As measured, unstrained NiSi (Pnma) has a band gap of 0 eV (a metal, no gap). Within HSE06, NiSi (nickel monosilicide) (space group Pmmn, No. 59) (shear strain of +1.8% between the [010] and [100] directions) is found to have a theoretical bandgap energy of 0.0 eV.
Within mTASK, Fe3Sn2Ge (space group P6/mmm) (spins up-up-down) (remark: doubtful) is found to have a total magnetic moment per atom of 0.4 Bohr magnetons per atom.
ordered HgSe0.5Te0.5 (space group R3m, No. 160) was studied in PET-OMat-S (machine-learned potential), where its elastic constant C44 equals 12.60 GPa, its Hill-averaged Poisson ratio equals 0.327, its polycrystalline P-wave velocity equals 2.730 km/s, its transverse sound velocity vt of the polycrystalline aggregate equals 1.384 km/s and its elastic Debye temperature θD equals 142.8 K.
InW3 (space group P4/mmm, No. 123) was studied in PBEsol, where its bulk modulus K equals 209 GPa.
BiSbS4 (space group P1, No. 1) (ordered P1 structure with 60% unlike-atom pairs) was studied in rev-vdW-DF2, where its energy difference ΔE with respect to the Cm ordered configuration equals 0.684 meV per atom.
Within PET-MAD-S 1.6 (machine-learned potential), RhZr3Hf3Sb2 (space group P-62m, No. 189) (remark: without LO-TO splitting) is found to have a highest optical phonon frequency at Γ of 191 cm-1.
Within r2SCAN+SOC, ZnLi3Ir8Ge4 (space group I4/mmm, No. 139) is found to have an electronic DOS in a window of about ±0.4 eV centered on the Fermi energy of 0.228 states/eV per atom.
Within PBEsol, Ni4Co2Fe3Mn (space group Pmm2, No. 25) (remark: doubtful) is found to have an electronic DOS in a window of about ±0.2 eV centered on the Fermi energy of 1.082 states/eV per atom, a spin polarization ratio near the Fermi energy of -33.81 % and a largest local spin magnetic moment μ_spin of 2.615 μ_B.
B2Al2NP3 (space group P3m1) was studied in SevenNet-0 (machine-learned potential), where its lowest zone-center optical phonon frequency (negative if imaginary) equals 74.40 cm-1.
KCs3I4 (space group Cmmm) was studied in SevenNet-0 (machine-learned potential), where its bulk modulus K equals 10 GPa.
C2N4O4Te3 (space group C2/c) (+3% uniaxial strain along [100], other dimensions held) was studied in HSEsol, where its theoretical bandgap energy equals 1.3 eV.
Within PBEsol+D3(BJ), In3AgP2Te2 (space group P-4m2, No. 115) is found to have a lowest zone-center optical phonon frequency (negative if imaginary) of 21.96 cm-1.
CdPd2Sc (space group Fm-3m, No. 225) was studied in WC (remark: doubtful: it includes the strain energy of another functional's geometry), where its formation enthalpy equals -0.7 eV per atom.
AlGa2InP4 (space group P-42m, No. 111) was studied in PET-MAD-S 1.6 (machine-learned potential), where its formation enthalpy equals -0.5 eV per atom.
Within r2SCAN, ZrMnZn3Hg (space group R3m) (+2.4% uniaxial strain along [0001]) is found to have an electronic DOS in a window of about ±0.2 eV centered on the Fermi energy of 0.654 states/eV per atom, a spin polarization ratio near the Fermi energy of -27.09 % and a largest local spin magnetic moment μ_spin of 3.856 μ_B.
Within r2SCAN+D3(BJ), C18H4Cl4As4S4 (space group P-1, No. 2) is found to have a maximum first-shell bond length around carbon of 1.397 Å.
MnScCsI6 (space group P312, No. 149) was studied in PBEsol (remark: doubtful), where its hole effective mass (harmonic mean over directions) equals 2.784 m₀.
Within HSE06, W2Co3PtNi2 (space group Pmm2) (+0.75% uniaxial strain along [001]) is found to have a theoretical bandgap energy of 0.0 eV.
C7H8S (space group P2_1, No. 4) was studied in rVV10, where its electron effective mass equals 1.38 m₀.
SrCaS4 (space group C2/m) was studied in evGW0@PBEsol, where its theoretical Eg^dir equals 2.299 eV.
YNaKCsCl6 (space group F-43m, No. 216) was studied in LDA, where its formation enthalpy equals -2.3 eV per atom.
Within PBEsol, Bi2SnMg (space group I-42d, No. 122) (pressure: 3 GPa) is found to have a theoretical bandgap energy of 0.0 eV.
Within HSE06, In2Ge2O5 (space group P-3m1) is found to have an absorption edge at α = 10 μm⁻¹ of 2.337 eV, a spectral reflectance at 589 nm of 25.27 %, a real refractive index (589 nm) of 3.013, an extinction coefficient k at 589 nm of 0.148, a real refractive index (193 nm) of 2.084 and an extinction coefficient k at 193 nm of 1.889.
In experiments on PtNbGe (Pnma), the band gap is 0 eV (metallic, no gap). Within HSE06, PtNbGe (space group Pnma, No. 62) is found to have a theoretical bandgap energy of 0.0 eV.